Computed values

KCdO3C3N3 (space group Pnma, no. 62) by HSE06 => calculated least direct gap 5.78 eV, calculated band gap with spin-orbit coupling 5.73 eV
WU3Rb2O12 (space group C2/m, no. 12) by HSE06 => calculated least direct gap 2.91 eV
La4N2Te2Se (space group C2/m, no. 12) by HSE06 => calculated least direct gap 1.34 eV, calculated band gap with spin-orbit coupling 1.21 eV, calculated least direct gap with spin-orbit coupling 1.21 eV
Pb2Cu(OH)4Cl2 (space group P4mm) by HSE06 => calculated least direct gap 3.82 eV, calculated band gap with spin-orbit coupling 3.79 eV
BaZn2(AsO4)2 (space group P21/c) by HSE06 => calculated least direct gap 5.20 eV, calculated band gap with spin-orbit coupling 5.20 eV
La2AgPdO6 (space group P-1) by HSE06 => calculated least direct gap 1.29 eV
PdC10N2H8Br2Cl2 (space group P-1, no. 2) by r2SCAN+rVV10 => calculated least direct gap 2.79 eV
tetragonal Na3PS4 by HSE06 => calculated least direct gap 3.38 eV, calculated band gap with spin-orbit coupling 3.36 eV; vs lab value: band gap 4.05 eV (powder, UV-vis diffuse reflectance)
BiSmNa2Se4 (space group P2/m, no. 10) by HSE06 (remark: 4f levels left out) => calculated least direct gap 2.47 eV
Sr2Sn3O8 (space group P63mc) by HSE06 => calculated least direct gap 3.75 eV, calculated band gap with spin-orbit coupling 3.65 eV, calculated least direct gap with spin-orbit coupling 3.75 eV
(NH4)2VOF4·H2O (space group P2_1/c, no. 14) by HSE06 => calculated least direct gap 4.46 eV
La2OC2N4 (space group C2/c, no. 15) by HSE06 => calculated least direct gap 4.75 eV, calculated band gap with spin-orbit coupling 4.53 eV